DFT results

According to PET-MAD (a learned potential that was trained on r2SCAN), at its own relaxed structure and not DFT's, antifluorite Rb₂S (Fm3̄m, #225) has a cell volume per atom of 38.9 Å³ per atom. In the lab, it shows a volume of 37.31 Å³/atom (diffraction).

At the r2SCAN+rVV10 level, IIn (Cmcm, #63) shows a unit cell dimension a of 4.831 angstrom, a cell parameter along the b axis of 12.653 angstrom and a unit cell dimension c of 4.711 angstrom. Experiment gives IIn (Cmcm) a = 4.763, b = 12.781, c = 4.909 Å (diffraction, on the paper's own axes).

According to r2SCAN+D3, chalcopyrite As₂CdSn has a unit cell dimension a of 6.112 angstrom and a unit cell dimension c of 11.959 angstrom. In experiments on it, a = 6.093, c = 11.936 Å (chalcopyrite, 300 K).

At the PBE+D3 level, wurtzite AlN (P63mc) shows a unit cell dimension a of 3.109 angstrom and a unit cell dimension c of 4.979 angstrom. Experiment gives AlN (P63mc) a = 3.11 Å (hP4).

At the r²SCAN level, delafossite CuAlO2 (R-3m) shows a static dielectric constant κ of 9.0. In experiments on it, the static permittivity is 9.3 (single crystal, in the basal plane, infrared reflectance and fringe fit).

According to r²SCAN, Br₉Rb₃Sb₂ (P3̄m1, #164) has a cell volume per atom of 37.1 Å³ per atom. In the lab, it shows a volume of 37.89 Å³/atom (diffraction).

At the r2SCANh level, rock-salt RbCl (Fm-3m) shows a cell volume per atom of 36.1 Å³ per atom. Experimentally, RbCl (Fm-3m) has a volume of 35.63 Å³/atom (diffraction).

At the r2SCAN0 level, CsCu2I3 (Cmcm) shows a cell volume per atom of 36.1 Å³ per atom. Measurements on CsCu2I3 (Cmcm) find a volume of 34.94 Å³/atom (diffraction).

According to vdW-DF2, AlCaF₆Li (LiCAF) has a unit cell dimension a of 5.092 angstrom and a unit cell dimension c of 9.764 angstrom. As measured, AlCaF6Li (P-31c) has a = 4.996, c = 9.636 Å (diffraction).

At the r²SCAN level, rock salt OSr (Fm3̄m, #225) shows an isotropic modulus of rigidity of 59.9 GPa, an effective isotropic Young modulus Y of 148 GPa, a ν_iso of 0.237, an elastic stiffness constant C11 of 184 GPa, an elastic stiffness constant C12 of 48.9 GPa and an elastic stiffness constant C13 of 48.9 GPa. In experiments on it, the shear modulus is 58.72 GPa (rock salt, single crystal, 300 K, Hill average from single-crystal constants, ultrasonic pulse), the Young's modulus is 146.9 GPa (240 K, Hill average of single-crystal elastic constants), the Poisson's ratio is 0.21, the C11 is 175.47 GPa (rock salt, 298 K) and the C12 is 45 GPa (NaCl type, single crystal, 298 K, adiabatic).

At the RPBE level, AgCs₂S₄V (Fddd, #70) shows a theoretical E_g (direct) of 1.55 eV.

At the r²SCAN level, chiolite Al₃F₁₄Na₅ shows a cell volume per atom of 11.3 Å³ per atom. Experiment gives it a volume of 11.63 Å³/atom (diffraction).